## Sn3As2S6 (P-3, trigonal)
r²SCAN+SOC results
remark: doubtful: it includes the strain energy of another functional's geometry
formation enthalpy: -0.27 eV/atom

## CrCsSe2 (R-3m, rhombohedral), (11-20) slab, 7.7 Å slab
HISS results
theoretical bandgap energy: 1.43 eV

## Rh3Ta (P63/mmc, hexagonal), (0001) slab, 8.8 Å slab
PBEsol results
specific surface energy: 2.71 J/m^2

## Sc4N2Te3 (Pnma), Y substituting for Sc (9-fold site), 1 in 16
r2SCAN results
lattice parameter a: 6.861 Å
lattice constant b: 11.26 Å
c lattice constant: 10.67 Å
⟨d_NN⟩ (dopant site, 2-fold coordination): 2.188 Å
atomic volume change ΔΩ/Ω_0: 1.035 %

## SnLiRbF6 (P312, trigonal), (11-20) slab, 10.8 Å slab
PBEsol results
electron affinity (EA): 4.38 eV

## Au7Ag2In2 (C2/m), (110) surface, 12.4 Å film
BLYP results
remark: doubtful: the cells may differ in a second way, such as a distortion that only some of them made, so their differences needn't come from the stated change
electronic DOS in a window of about ±0.2 eV centered on the Fermi energy: 0.365 states/eV per atom

## Co2Pt (I4/mmm), neutral C interstitial, 27-atom cell
PBEsol results
electronic DOS in a window of about ±0.4 eV centered on the Fermi energy: 1.009 states/eV per atom
spin polarization near E_F: -47.90 %
net spin magnetization integrated over the cell: 31.51 μ_B
largest on-site spin moment: 1.826 μ_B

## Sn2AgPd2 (P-3m1, trigonal), gallium dopant on a tin site, substituted fraction x = 1/12
PBEsol results
electronic DOS in a window of about ±0.4 eV centered on the Fermi energy: 0.312 states/eV per atom

## Ta2VO6 (P42/mnm), Ga substituting for V, 1 in 4
r2SCAN results
remark: not the ground state; doubtful: the moment doesn't fit the electron count, so bands are partly filled on this k-mesh
net spin magnetization integrated over the cell: 9.322 μ_B
largest on-site spin moment: 2.187 μ_B

## Cu9Zr2Y (R-3m, rhombohedral), neutral copper vacancy (site 3 of 3), 36-atom cell, chemical potentials of the pure elements
HSE06 results
remark: doubtful: it includes the strain energy of another functional's geometry
defect formation energy: 1.28 eV

## AgSrO2 (C2/m, monoclinic), mercury dopant on a silver site (10-fold site), substituted fraction x = 1/6
PBEsol results
substitution energy E_sub: -0.05 eV

## Cu3Sn (P63/mmc), Pt substituting for Cu, 8.33% Pt
PBEsol results
electronic DOS in a window of about ±0.4 eV centered on the Fermi energy: 0.312 states/eV per atom

## Fe9Y2La (R-3m, rhombohedral)
MACE-MPA-0 (machine-learned potential) results
elastic stiffness coefficient c44: 50.95 GPa
highest Gamma-point phonon wavenumber of the calculated cell: 214.4 cm⁻¹
ν (Hill average): 0.306
polycrystalline P-wave velocity: 4.921 km/s
transverse sound velocity v_t of the polycrystalline aggregate: 2.601 km/s
θ_D from elastic constants: 343.7 K

## Al3Ni3PtCo (P4mm, tetragonal), neutral nickel-on-cobalt antisite, 32-atom host supercell
BEEF-vdW results
electronic DOS in a window of about ±0.4 eV centered on the Fermi energy: 0.691 states/eV per atom

## RuB (P-6m2), W substituting for Ru, 1 in 18
PBEsol results
substitution energy E_sub: 0.98 eV

## NbHf2C3 (P-3m1, trigonal), tantalum dopant on a hafnium site, substituted fraction x = 1/8
PBEsol results
substitution energy E_sub: 0.51 eV

## MoTa2Ti (Immm, orthorhombic), (010) slab, 6.9 Å slab
PBEsol results
specific surface energy: 2.51 J/m^2

## Al2Ga3N2P3 (I-4m2, tetragonal)
HSE06 results
theoretical maximum gap around the Fermi energy: 0.782 eV
theoretical HOMO-LUMO energy gap ΔE_HL: 0.782 eV

## Pt5CrP (P4/mmm, tetragonal), antimony dopant on a chromium site, substituted fraction x = 1/4
AM05 results
remark: doubtful: it includes the strain energy of another functional's geometry
substitution energy E_sub: 0.14 eV

## Fr3FeF6 (Fm-3m), (110) surface, 6.8 Å film
HSE06 results
electron affinity (EA): 1.52 eV

## Ra2ScPtO6 (Fm-3m), Cl substituting for O, 1 in 24
r²SCAN+rVV10 results
substitution energy E_sub: 1.28 eV

## SiP (R3m, rhombohedral), sheet, number of layers: 1
r²SCAN+D3(BJ) results
theoretical bandgap energy: 1.69 eV
measured: bulk SiP (Cmc21): band gap = 1.71 eV

## Zn4Cu7Ni (P-1, triclinic), neutral copper vacancy (next to 6 Cu and 6 Zn), 24-atom host supercell
AM05 results
electronic DOS in a window of about ±0.4 eV centered on the Fermi energy: 0.341 states/eV per atom

## AlGaP2 (P21/m, monoclinic)
r2SCAN results
lattice parameter a: 6.670 Å
lattice constant b: 3.853 Å
c lattice constant: 6.822 Å